Ba2CuNiO4 in C2/m, -1% biaxial strain in the (001) plane by HSE06 => theoretical band-gap energy 2.9 eV
Zn3SeS2 in Cc, monoclinic by DSH => theoretical band-gap energy 3.6 eV
Zr2N2S in I4/mmm by HSE06 => theoretical band-gap energy 2.1 eV; vs measured: Zr2N2S (P63/mmc): optical gap = 2.9 eV (film, nanostructure, 99 nm, ellipsometry)
In2Al3N5 in I-4m2 by r²SCAN0 => theoretical band-gap energy 3.7 eV
BeTe in F-43m, -2.25% uniaxial strain along [110], other dimensions held by CAM-B3LYP => theoretical band-gap energy 5.3 eV; vs measured: unstrained BeTe (F-43m): band gap = 2.8 eV (indirect)
InN in F-43m, cubic by SCAN0 => theoretical band-gap energy 1.4 eV; vs measured: band gap = 0.61 eV (zincblende, direct)
Sc2HfZnN in P4/mmm, tetragonal by HSE06 => theoretical band-gap energy 0.0 eV
V8Pd in I4/mmm, tetragonal by HSE06 => theoretical band-gap energy 0.0 eV
Rb2BaThS4 in P2/m, monoclinic, in the unit cell of Rb2BaThSe4 by HSE06 => theoretical band-gap energy 3.3 eV
TaPO5 in P4/nmm, tetragonal, under 20 GPa by HSE06 => theoretical band-gap energy 5.4 eV
SnMo2S5Se in Cm, monoclinic, (001) biaxial strain, ε = -3% by LDA => theoretical band-gap energy 0.0 eV
HgGa4P4Se in R3m, rhombohedral, (0001) biaxial strain, ε = -0.75% by HSE06 => theoretical band-gap energy 1.7 eV
Sr2MnO3 in Immm, orthorhombic, +1% axial strain along [010] at fixed cross-section by LDA => theoretical band-gap energy 0.0 eV
Sn5S2Se2Te in R3m, rhombohedral, (10-10) biaxial strain, ε = +2.4% by r2SCAN (remark: doubtful: the gap is so narrow that the bands may be crossed or inverted) => theoretical band-gap energy 0.1 eV
TiCoAl5 in P4/mmm, tetragonal by LDA => theoretical band-gap energy 0.0 eV
Ba2ZrTiO6 in Fm-3m, cubic by revPBE0 => theoretical band-gap energy 4.7 eV; vs measured: Ba2ZrTiO6 (alloy, Pm-3m): band gap = 3.3 eV (diffuse reflectance)